Calculated properties

Within GLLB-SC, Sb2O3 (space group Fdd2) is found to have a harmonic mean of the directional hole effective masses of 1.110 m_e. Sr2HfTiO6 (space group P4/mcc) was studied in DFT (PBEsol), where its electron band mass equals 0.82 m_e. Within rev-vdW-DF2, MnSnCl6 (space group R3) (biaxial ε_∥ = +1%, (0001) plane) is found to have a strain perpendicular to the (0001) plane of -0.413 %. Within PET-OMat-S (machine-learned potential), TaMoN2 (space group P-6m2) is found to have a bulk modulus K of 353 GPa. In3Au (space group Fm-3m) was studied in DFT-LDA (remark: doubtful), where its average band velocity magnitude at E_F equals 11.40 10⁵ m/s. InAgO (space group Pma2) (uniaxial [010] strain of +0.8%) was studied in rev-vdW-DF2, where its cell volume per atom equals 19.1 Å³/atom. Within GFN1-xTB (tight binding), zinc blende AlAs (at 4 GPa) is found to have a cell volume per atom of 20.6 Å³/atom. In the lab, AlAs (F-43m) at ambient pressure shows a volume of 22.67 Å³/atom (diffraction). Within rev-vdW-DF2, WMoTe4 (space group P-3m1) (biaxial ε_∥ = +1.6%, (0001) plane) is found to have a cell parameter a of 3.591 angstrom, a lattice constant c of 27.95 angstrom, a mass density of 8.407 g/cm3, a mean nearest-neighbour distance of 2.744 angstrom, a smallest first-neighbour distance of tungsten of 2.746 angstrom and a longest W bond length in the first coordination shell of 2.747 angstrom.